DFT results

Within r²SCAN, Sc<sub>4</sub>O (Cmce) is found to have a cell volume per atom of 19.4 Å³ per atom.
Within r²SCAN, ErHfZnSi<sub>2</sub> (C2/m) is found to have a cell volume per atom of 17.9 Å³ per atom.
CuIn<sub>3</sub>As<sub>2</sub>Se<sub>2</sub> (P-4m2) was studied in r²SCAN, where its cell volume per atom equals 26.6 Å³ per atom.
BiRh<sub>3</sub>S<sub>6</sub> (R-3) was studied in r2SCAN+rVV10, where its cell volume per atom equals 20.8 Å³ per atom.
Ga<sub>2</sub>O<sub>2</sub>(SeO<sub>3</sub>) (P2<sub>1</sub>/c) was studied in r2SCAN+rVV10, where its cell volume per atom equals 13.6 Å³ per atom.
SrTeSe2 (Aea2) was studied in r2SCAN+rVV10, where its cell volume per atom equals 30.1 Å³ per atom.
PtSn<sub>3</sub>O<sub>5</sub> (P2/m) was studied in r2SCAN+rVV10, where its cell volume per atom equals 13.0 Å³ per atom.
FeNi<sub>2</sub>Al<sub>3</sub>As<sub>2</sub> (Pc) was studied in r²SCAN, where its cell volume per atom equals 17.4 Å³ per atom.
Within r2SCAN+rVV10, Ta3Si (P42/n) (no spin) is found to have a cell volume per atom of 16.7 Å³ per atom.
Within r²SCAN, lithium niobate-type MgTiO<sub>3</sub> is found to have a cell volume per atom of 10.2 Å³ per atom. As measured, MgTiO3 (R-3) has a volume of 10.25 Å³/atom (diffraction).
NaCdAs (Pnma) was studied in r2SCAN+rVV10, where its cell volume per atom equals 22.3 Å³ per atom. In experiments on NaCdAs (Pnma), the volume is 22.71 Å³/atom (diffraction).
NaPb<sub>3</sub>PmO<sub>5</sub> (Pmna) was studied in r²SCAN, where its cell volume per atom equals 18.4 Å³ per atom.